Simulation summary

r2SCAN predicts that B2 TiCo in Pm-3m has an electronic density of states near the Fermi level (within about 0.2 eV) of 0.603 states/eV per atom, an average band velocity magnitude at EF of 4.181 10⁵ m/s, a spin polarisation of the electronic states near the Fermi level of 64.86 % and a largest atomic spin magnetic moment of 1.364 Bohr magnetons.
LDA predicts that monoclinic Ga2InP3 in Cm ([100] axis strained uniaxially by +0.75%) has a me* of 0.13 m_0.
PBE predicts that hexagonal C2HfSi in P63mc has a hole effective mass (harmonic mean over directions) of 0.384 m_0.
PBEsol gives antifluorite dirubidium sulfide in Fm-3m a volume per atom of 37.8 Å^3/atom. Experiment gives it a volume of 37.31 Å³/atom (diffraction).
PBE predicts that hexagonal lanthanum oxysulphide (+1.2% equibiaxial strain in (10-10)) (remark: doubtful) has a me* of 1.05 m_0.
PBE predicts that rutile tin(IV) oxide in P42/mnm has a calculated minimum direct band gap of 0.998 eV. In experiments on it, the band gap is 3.5 eV (n-type electrode).
PBEsol gives monoclinic B2N3Sb in C2/m (remark: doubtful) a me* of 0.33 m_0.
LDA gives tetragonal Cd2Se3Sn in I4/mmm an electronic density of states near the Fermi level (within about 0.2 eV) of 0.210 states/eV per atom.
r2SCAN gives orthorhombic I2OSr2 in Cmmm a density of 4.751 g/cm^3, a nearest-neighbor distance averaged over all atoms of 2.906 angstrom, a lattice parameter along the a axis of 6.102 angstrom, a b of 13.68 angstrom, a c lattice constant of 3.728 angstrom and an avg. NN distance at the I site (12 neighbors) of 3.697 angstrom.
PET-OMAD-S (machine-learned potential) gives orthorhombic Ga5TiV in Pmc21 a lowest optical phonon frequency at Γ (imaginary shown as negative) of 73.69 cm-1.
GFN1-xTB (tight binding) predicts that monoclinic S2Se6TaW3 in Pm has an electronic density of states near the Fermi level (within about 0.4 eV) of 0.273 states/eV per atom.
LDA predicts that monoclinic Pt4Sn3Zn3 in P2/m (remark: doubtful: it includes the strain energy of another functional's geometry) has a ΔEf of -0.38 eV per atom.
PBEsol gives monoclinic NbO8Ti3 in P2/m (-1% equibiaxial strain in (010)) a lattice parameter along the a axis of 4.611 angstrom, a b of 2.977 angstrom, a c lattice constant of 9.229 angstrom, a density of 4.779 g/cm^3, a nearest-neighbor distance averaged over all atoms of 1.956 angstrom and a shortest Ti–X distance (X in the first shell) of 1.930 angstrom.
EAM (force field) gives tetragonal Ag3CoCu2 in P4mm (pressurized to 1.5 GPa) a volume per atom of 14.4 Å^3/atom.
GW (G₀W₀@PBE) predicts that rutile titanium(IV) oxide ((001) plane strained biaxially by +1.5%, remaining dimensions unchanged) has a calculated minimum direct band gap of 3.280 eV. Experiment gives unstrained TiO2 (rutile, P42/mnm) a smallest direct gap of 3.2 eV.
r2SCAN predicts that hexagonal F9Fe2MgRb3 in P63/mmc has a net magnetic moment μ of 0.53 μ_B/atom.
RPBE gives FeCo2Pt2 in I4/mmm (remark: doubtful: it includes the strain energy of another functional's geometry) a ΔEf of -0.07 eV per atom.
LDA predicts that orthorhombic NbSn2 in Fddd ([010] axis strained uniaxially by -0.5%) has an electronic density of states near the Fermi level (within about 0.4 eV) of 0.517 states/eV per atom, an energy relative to the unstrained structure of 0.234 meV/atom and a uniaxial stress (tension positive) of -0.730 GPa.
PBE predicts that cubic columbium (Nb) in Fm-3m has an electronic density of states near the Fermi level (within about 0.2 eV) of 1.532 states/eV per atom and an average band velocity magnitude at EF of 4.889 10⁵ m/s.
PBEsol predicts that orthorhombic hafnium disilicide (HfSi2) in Immm (remark: without LO-TO splitting) has a highest Γ-point phonon frequency of 282 cm-1.
LDA gives cubic copper (Cu) in Fd-3m a calculated energy band gap of 0.00 eV. In the lab, Cu (Fm-3m) shows a band gap of 0 eV (a metal, no gap).
RPBE gives monoclinic Fe3Mn in C2/m ([001] axis strained uniaxially by +1.5%) an electronic density of states near the Fermi level (within about 0.4 eV) of 1.099 states/eV per atom and a largest atomic spin magnetic moment of 2.083 Bohr magnetons.
LDA predicts that cubic yttrium monoselenide (YSe) in Fm-3m (constrained to the YS lattice) has an electronic density of states near the Fermi level (within about 0.2 eV) of 0.388 states/eV per atom and an average band velocity magnitude at EF of 10.39 10⁵ m/s.
PBEsol predicts that orthorhombic PdSi2Ti in Pmn21 has an electronic density of states near the Fermi level (within about 0.2 eV) of 0.454 states/eV per atom.